Within MACE-MPA-0+D3(BJ) (machine-learned potential), SnGe2S2O4 (space group P1) is found to have an atomic volume of 17.6 Å³ per atom.
A nanosheet of FeNbO2Se2 (space group P2/m) (2-layer slab) was studied in rev-vdW-DF2, where its E_vac − EF equals 5.51 eV.
The (001) surface of IrTe2 (space group Pa-3) (6.5 Å film) was studied in PBE, where its mean nearest-neighbour (NN) spacing equals 2.646 Å, its extent of the slab's atomic coordinates along the surface normal equals 4.968 Å and its shortest interatomic distance d_min equals 2.641 Å.
A neutral P vacancy (site 6 of 6) in In5AlP6 (space group Pm) (24-atom cell) was studied in PBE (remark: doubtful), where its cell spin magnetic moment equals 0.479 μB and its largest local magnetic moment (spin contribution) equals 0.053 μB.
Within LDA, the (11-20) surface of NiAs-type CrSb (space group P63/mmc) (3.9 Å film) is found to have a total magnetic moment per atom of 1.50 μ_B/atom.
Within HSE06, Al substituting for Si in TiSiO4 (space group F-43m) (1 in 4) is found to have a calculated maximum gap around the Fermi energy of 5.691 eV, a calculated HOMO-LUMO gap of 0.000 eV, a cell spin magnetic moment of 1 μB and a largest local magnetic moment (spin contribution) of 0.110 μB.
Fe_i^{0} in Fe (space group I4/mmm) (relative to the pure elements, supercell of 32 atoms) was studied in MEAM (force field), where its E_form equals 3.79 eV.
Within PBE, a Cd3Se2Te(11-20) slab (space group P3m1) (4.5 Å thin film) is found to have a surface energy of 0.18 J/m².
Within r2SCAN, MgZn4Te5 (space group Cm) is found to have an a of 7.561 Å, a b of 4.366 Å and a unit cell dimension c of 18.09 Å.
Pb_Sb in La4Sb3 (space group I-43d) (8.33% Pb doping) was studied in PBEsol, where its a equals 9.586 Å, its mean dopant–neighbour distance over the 8 closest atoms equals 3.350 Å and its change in cell volume per atom equals 0.575 %.
B2 MnRh was studied in PET-OMat-S (machine-learned potential), where its atomic volume equals 13.9 Å³ per atom. Experiment gives it a volume of 14.20 Å³/atom (diffraction).
Within LDA, the (100) surface of WMoSi4 (space group C2/m) (11.7 Å film) is found to have a surface energy of 2.79 J/m².
Within LDA, a nanosheet of CdCl2-type NiCl2 (2-layer slab) is found to have an electron affinity (EA) of 5.55 eV.
Within PET-OMAD-S+D3(BJ) (machine-learned potential), Hf3S4Se2 (space group C2/m) is found to have a bulk modulus of 45 GPa.
Ba2SrZr2Nb2O12 (space group R-3m) was studied in PBEsol (remark: doubtful: the cell and its end members may not have kept one structure), where its excess enthalpy over a mechanical mixture of R-3m Sr3Zr2Nb2O12 and R-3m Ba3Zr2Nb2O12 equals -1.564 meV per atom.
Within PW91, Hf_Si in CsCl-type SiRu (1 out of 16) (remark: doubtful: it includes the strain energy of another functional's geometry) is found to have a substitutional energy of -0.33 eV.
YTh3 (space group Pm-3m) was studied in r2SCAN, where its atomic volume equals 32.3 Å³ per atom.
an alpha-Bi2O3(010) slab (space group P2_1/c) (8.1 Å thin film) was studied in r2SCAN+rVV10, where its ionization potential (IP) equals 5.29 eV.
Within HSE06, a film, in (0001) orientation, of Ba3GaN3 (thickness t ≈ 8 Å (ordered-cell indices)) is found to have a calculated bandgap of 1.38 eV.
Within PBEsol, an ordered Si0.5Ge0.5(010) slab (space group Imm2) (5.9 Å thick hydrogen-passivated film) is found to have a calculated Eg (direct) of 1.474 eV.
The (100) surface of ZrO2 (space group P42/nmc) (7.2 Å film) was studied in HSE06@PBE, where its calculated bandgap equals 5.36 eV. When bulk ZrO2 (tetragonal, P42/nmc) is measured, the band gap is 5.8 eV.
A sheet of InGaSeTe was studied in PBEsol+D3(BJ) (remark: doubtful), where its ionization potential (IP) equals 4.84 eV.
A nanosheet of BAs (space group P-6m2) (2-layer slab) was studied in rev-vdW-DF2, where its mean nearest-neighbour (NN) spacing equals 1.946 Å, its thickness between the outermost atoms equals 3.796 Å and its mean interlayer distance equals 3.766 Å.
The (010) surface of SnGeTe2 (space group Cm) (8.6 Å film) was studied in PBEsol, where its calculated bandgap equals 0.43 eV.